DFT-LDA gives platinum antimonide (PtSb₄) [Ccce, No. 68] an average volume per atom of 24.2 Å³ per atom.
GGA-PBEsol predicts that Sr2TiCoO6 [P4/mmm] (+3% uniaxial strain along [001]) has an average volume per atom of 11.3 Å³ per atom.
GGA-PBEsol predicts that GeSiO₄ [Cmmm, No. 65] has an average volume per atom of 8.6 Å³ per atom.
PBEsol+U predicts that barium titanium tin oxide (Ba₃Ti₂SnO₉) [Cmmm, No. 65] (at 10 GPa) has an average volume per atom of 12.6 Å³ per atom.
MACE-MPA-0 (machine-learned potential) gives calcium strontium titanium oxide (CaSrTi₂O₆) [Pmm2, No. 25] an average volume per atom of 12.2 Å³ per atom.
MEAM (force field) predicts that the Mn-Fe-Ni compound Mn₂Fe₃Ni₅ [P2/m, No. 10] (-1.5% equibiaxial strain in (001)) (remark: doubtful: it relaxed to a cell whose proportions differ from the given one's by over 8%) has an average volume per atom of 11.4 Å³ per atom.
GGA-PBEsol gives InGaSbBi [R3m, No. 160] (+3% equibiaxial strain in (101̄0)) an average volume per atom of 34.3 Å³ per atom.
GGA-PBEsol predicts that rhenium aluminum boride (Re₂AlB₂) [Cmmm, No. 65] has an average volume per atom of 10.5 Å³ per atom.
AM05 predicts that tantalum niobium carbide (Ta₃NbC₄) [P2/c, No. 13] has an average volume per atom of 11.0 Å³ per atom.
PBE+D3(BJ) predicts that AlB₇N₈ [Imm2, No. 44] has an average volume per atom of 9.5 Å³ per atom.
GGA-PBE gives GeSb₂Se₄ [I4̄m2, No. 119] an average volume per atom of 26.6 Å³ per atom.
GGA-PBE gives indium sodium oxide (InNaO) [P4/mmm, No. 123] an average volume per atom of 17.5 Å³ per atom.
PBE+D3(BJ) predicts that Ti₂CO₂ [I4̄m2, No. 119] has an average volume per atom of 12.6 Å³ per atom.
rev-vdW-DF2 predicts that Ga₂NP [P6̄m2, No. 187] has an average volume per atom of 20.3 Å³ per atom.
PBE+D3(BJ) predicts that 2H-stannic sulfide [P3̄m1, No. 164] has an average volume per atom of 22.5 Å³ per atom.
vdW-DF-C09 gives aluminum sulfide (Al₃S₄) [Fd3̄m, No. 227] an average volume per atom of 18.3 Å³ per atom.
MACE-MPA-0+D3(BJ) (machine-learned potential) gives cubic lead(II) titanate (optimized from Pm-3m input geometry) an average volume per atom of 12.3 Å³ per atom. Experimentally, PbTiO3 (P4mm) has a volume of 12.63 Å³/atom (diffraction).
GGA-PBEsol gives Al₄NP₂As [Amm2, No. 38] (at 8 GPa) an average volume per atom of 16.7 Å³ per atom.
GGA-PBE predicts that platinum palladium silicide (PtPdSi₂) [Pmn2₁, No. 31] (+0.8% equibiaxial strain in (100)) has an average volume per atom of 15.4 Å³ per atom.
GFN1-xTB (tight binding) predicts that rock-salt lead monoselenide has an average volume per atom of 26.0 Å³ per atom. In experiments on PbSe (Fm-3m), the volume is 28.45 Å³/atom (120 K, diffraction).
DFT-LDA predicts that Fe2Co3Ag3 [P4mm] (-0.75% uniaxial strain along [001]) has an average volume per atom of 12.6 Å³ per atom.
DFT-LDA predicts that the Zn-Cd-Al compound ZnCdAl [P4mm, No. 99] (-2% axial strain in the [110] direction) has an average volume per atom of 17.0 Å³ per atom.
SevenNet-0 (machine-learned potential) gives hexagonal manganese monoantimonide (-2% equibiaxial strain in (0001)) an average volume per atom of 19.6 Å³ per atom. Measurements on unstrained MnSb (P63/mmc) find a volume of 21.42 Å³/atom (diffraction).
rev-vdW-DF2 predicts that niobium sulfide (Nb₂S₅) [P2/m, No. 10] (at 3 GPa) has an average volume per atom of 23.7 Å³ per atom.